Simulation summary

1. trigonal Hf2TiS3Se3 in #156, -2.4% equibiaxial strain in (0001): PET-OMAD-S+D3(BJ) (machine-learned potential) volume per atom 19.5 Å^3/atom
2. CdHgS2 in F-43m: HSE06+D3(BJ) (remark: doubtful: it includes the strain energy of another functional's geometry) energy relative to the ordered R3m structure 0.004 meV atom⁻¹
3. Zr2PtSe6, nanosheet: PBE electron affinity (EA) 4.80 eV
4. rhombohedral WS2 in #166: rev-vdW-DF2 volume per atom 17.7 Å^3/atom; vs lab value: WS2 (R3m): volume 17.74 Å³/atom (diffraction)
5. orthorhombic ZrNBr in #59: PBE+D3(BJ) polycrystalline shear modulus in the Voigt-Reuss-Hill approximation 28.33 GPa, VRH-averaged elastic modulus E 68.80 GPa, Poisson's ratio from the Hill-averaged bulk and shear moduli 0.214
6. trigonal PtCu2 in #164: PBE volume per atom 13.4 Å^3/atom
7. trigonal HfWN2 in #156: PBE (remark: doubtful: it includes the strain energy of another functional's geometry) E_f -0.78 eV atom⁻¹
8. orthorhombic LiGaTaP3 in #40: PBE N(E) within ~0.4 eV of EF 0.305 states/eV per atom
9. monoclinic Ge2SiN4 in #11, +2.4% equibiaxial strain in (001): LDA a-axis length 8.022 Å, lattice parameter b 3.077 Å, lattice parameter c 7.800 Å, volumetric mass density 4.597 g cm⁻³, mean NN distance 1.781 Å, distance from germanium to the closest atom in its first coordination shell 1.830 Å
10. tetragonal Pb5STe4 in #139, pressure: 1.5 GPa: GFN1-xTB (tight binding) volume per atom 28.3 Å^3/atom
11. Zn2NBr, sheet, on the lattice of Zn2NCl: WC (remark: doubtful) ionization potential (IP) 4.16 eV
12. tetragonal Ba2LaNa3O6 in #123: MACE-MPA-0 (machine-learned potential) E_f -1.97 eV atom⁻¹
13. tetragonal LaCuOSe in #129, +2% equibiaxial strain in (001): r²SCANh theoretical minimum direct band gap 2.603 eV; vs lab value: unstrained LaCuOSe (ZrCuSiAs type, P4/nmm): band gap 2.8 eV
14. tetragonal YTaO4 in #119: AM05 E_f -3.16 eV atom⁻¹; vs lab value: YTaO4 (M' monoclinic, P2/c): formation enthalpy -2067 kJ/mol (powder, 298 K, oxide melt solution calorimetry with literature oxide enthalpies)
15. rhombohedral Ni4GeSi3 in #146, -1.2% equibiaxial strain in (0001): rVV10 N(E) within ~0.2 eV of EF 0.361 states/eV per atom
16. monoclinic Pb2ZrHfO6 in #8, keeping the Pb2ZrTiO6 lattice: PBE (remark: without LO-TO splitting) highest Γ-point phonon frequency 804 cm^-1
17. CaBaTi2O6 in P4/mmm, on the lattice of CaPbTi2O6: PBE (remark: doubtful) directionally averaged hole effective mass (harmonic mean) 1.157 m₀
18. trigonal Pt3Se4Te2 in #164, +1.5% equibiaxial strain in (0001): PBE+D3(BJ) energy difference ΔE with respect to the unstrained lattice 5.135 meV atom⁻¹, average in-plane stress (tensile positive) 2.566 GPa
19. tetragonal BaAl2TiO6 in #123: BLYP (remark: doubtful: it includes the strain energy of another functional's geometry) E_f -2.84 eV atom⁻¹
20. Ge2SbGaSe5 in P3m1: HSE06 theoretical Eg 0.26 eV
21. trigonal PbVCSn in #156: rev-vdW-DF2 volumetric mass density 8.048 g cm⁻³, mean NN distance 2.380 Å, a-axis length 3.367 Å, lattice parameter c 24.52 Å, avg. 1NN shell distance (V site) 1.975 Å
22. trigonal Cr5VC4 in #164: PET-OMat-S (machine-learned potential) c11 376.2 GPa, c12 107.1 GPa, c13 150.8 GPa, c33 384.7 GPa, c44 -284.0 GPa
23. marcasite-type RuAs2 in #58, +2% equibiaxial strain in (001): PBE maximum distance from Ru to its first-shell neighbors 2.519 Å, ε⊥ (normal to the (001) plane) -0.976 %
24. tetragonal WTeMo2O12 in #107: PBE theoretical minimum direct band gap 1.121 eV